ZrTiN2O (C2/m) by r²SCAN+D3(BJ) → mean atomic volume 12.1 Å³ per atom
In3Ga5P2As6 (R3m), +1.6% biaxial strain in the (0001) plane by HSE06 → mean atomic volume 24.9 Å³ per atom
BaCaCdSe3 (Cmcm, orthorhombic) by SevenNet-l3i5 (machine-learned potential) → mean atomic volume 29.9 Å³ per atom
TiCu2Al (P4/mmm, tetragonal) by r²SCAN+rVV10 → mean atomic volume 13.6 Å³ per atom [observed: TiCu2Al (Fm-3m): volume = 13.66 Å³/atom (diffraction)]